First-principles data

Calculations on a neutral Al antisite on the In site (site 3 of 5) in In5AlP6 [P1, No. 1] (pure-element reservoirs, 24-atom supercell) with PW91 (remark: doubtful: it includes the strain energy of another functional's geometry) yield an E_form of -1.10 eV.

Calculations on Ga substituting for Cd in Mg2SnCdSe4 [P4/mmm] (1 in 4) with PET-OMat-S (machine-learned potential) yield a ΔE_sub of 0.32 eV.

With LDA, we obtain for P-site B in a sheet of Ti2Te2P (25% B doping) an electron work function of 5.26 eV.

Calculations on a 2D slab of rhombohedral indium monoselenide (2 layers thick) with rev-vdW-DF2 yield an IP of 5.82 eV.

Calculations on Co-site Ga in MoCoAl10 [R-3, No. 148] (1 out of 4) with LDA yield a ΔE_sub of 1.67 eV.

Calculations on Cd3ZnS4 [Pmm2, No. 25] with PBE yield a bulk modulus B0 of 57 GPa.

Calculations on Ge2SeTe [Cm] with LDA (remark: doubtful) yield a hole conductivity effective mass (directional harmonic mean) of 0.261 m_e.

With PBE, we obtain for cadmium germanium nitride [R3m, No. 160] an atomic volume of 14.1 A^3/atom.

With r²SCAN, we obtain for a neutral Ru vacancy in WRu [P-6m2, No. 187] (Ru-rich environment, 36 atoms per supercell) an E_form of 3.02 eV.

With r²SCAN, we obtain for a 2D slab of germanium monotelluride an E_vac − E_CBM of 3.42 eV.

Calculations on NaScHgCd [P4mm, No. 99] with revPBE (remark: doubtful: it includes the strain energy of another functional's geometry) yield an enthalpy of formation of -0.26 eV/atom.

With PBEsol, we obtain for Ti-site In in rhombohedral BTO (1 out of 7) a calculated max. energy gap near EF of 2.424 eV and a calculated HOMO-LUMO energy gap ΔEHL of 0.000 eV. In the lab, undoped BaTiO3 (tetragonal perovskite) shows a band gap of 3.2 eV (approximate value).

Calculations on TaSe2 [P63/mmc] with PBE+D3(BJ) yield an atomic volume of 21.5 A^3/atom. When it is measured, the volume is 21.58 Å³/atom (diffraction).

With PBE, we obtain for the (1 0 0) surface of CaSn [Cmcm, No. 63] (7.2 Å slab) an electron work function of 3.44 eV.

With r²SCAN, we obtain for the (100) surface of SiSn [Imm2] (8.4 Å film, hydrogen-capped) a calculated minimum direct band gap of 1.322 eV.

Calculations on CrGeTe2 [Pnnm, No. 58] with LDA yield a magnetic moment per atom of 1.00 μB/atom.

Calculations on PtNiGeSi [P21/m] with PET-OMat-S (machine-learned potential) yield an atomic volume of 14.7 A^3/atom.

Calculations on YNi2Rh3 [Cmmm, No. 65] with rSCAN (remark: doubtful: the cell and its end members may not have kept one structure) yield an E_mix (ref. YNi5 and YRh5, both P6/mmm) of 6.009 meV/atom.

With PET-OMat-S (machine-learned potential), we obtain for Ru2Co3Rh [P3m1, No. 156] a bulk modulus B0 of 203 GPa.

With PBE, we obtain for the (100) surface of TiBrCl [P4/nmm] (6.9 Å film) an average nearest-neighbor distance of 2.618 Å, a slab thickness d between the centres of the outermost atoms of 5.412 Å and a minimum interatomic distance of 2.509 Å.

With PBEsol, we obtain for the (11-20) surface of magnesium silicon nitride [R-3m, No. 166] (8.5 Å slab) a specific surface energy of 2.37 J/m^2.

Calculations on Sb4S3Te3 [Cm] with PBE+D3(BJ) yield an average electron effective mass of 0.26 m_e.

Calculations on B2 AlRu with r²SCAN yield an electronic DOS in a window of about ±0.4 eV centered on the Fermi energy of 0.707 states/eV per atom.

Calculations on Br-site S in K2BrI [P4/mmm, No. 123] (1 out of 8) with PBE yield a calculated max. energy gap near EF of 2.593 eV and a calculated HOMO-LUMO energy gap ΔEHL of 0.537 eV.

Calculations on the (110) surface of Pd [Fm-3m] (8.2 Å film) with LDA yield a specific surface energy of 2.33 J/m^2. Experiment gives Pd (fcc, Fm-3m) a mean surface energy of 2.1 J/m².

Calculations on the (110) surface of HfTiSi4 [F222] (8.5 Å film) with PBE yield an electronic DOS in a window of about ±0.2 eV centered on the Fermi energy of 0.614 states/eV per atom.

Calculations on a neutral Al vacancy (next to 8 Al, 2 Nb and 2 Ti) in TiNbAl6 [C2/m, No. 12] (pure-element reservoirs, 24-atom supercell) with MACE-MPA-0 (machine-learned potential) yield an E_form of 2.15 eV.

Calculations on the (10-10) surface of wurtzite magnesia (8.6 Å slab) with LAK yield an IP of 5.77 eV. Experiment gives MgO (Fm-3m) an ionisation energy of 9.1 eV (UPS).

With MACE-MPA-0 (machine-learned potential), we obtain for HfZrCN [Pmn21, No. 31] a bulk modulus B0 of 252 GPa.

Calculations on ferroelectric LN with PBEsol (remark: doubtful: it includes the strain energy of another functional's geometry) yield an enthalpy of formation of -2.70 eV/atom. Measurements on it find a formation enthalpy of -1365.2 kJ/mol (hexagonal, 298 K).

Calculations on a sheet of Sn3GeSe8 [P-3m1] (1 layer) with PBE+D3(BJ) yield an average nearest-neighbor distance of 2.647 Å, a geometric thickness (center to center of the outermost atoms) of 3.215 Å and a lattice parameter a of 7.539 Å.

Calculations on the (11-20) surface of NaSbSeTe [R3m, No. 160] (4.2 Å slab) with HSE06@PBE yield a calculated minimum direct band gap of 2.360 eV.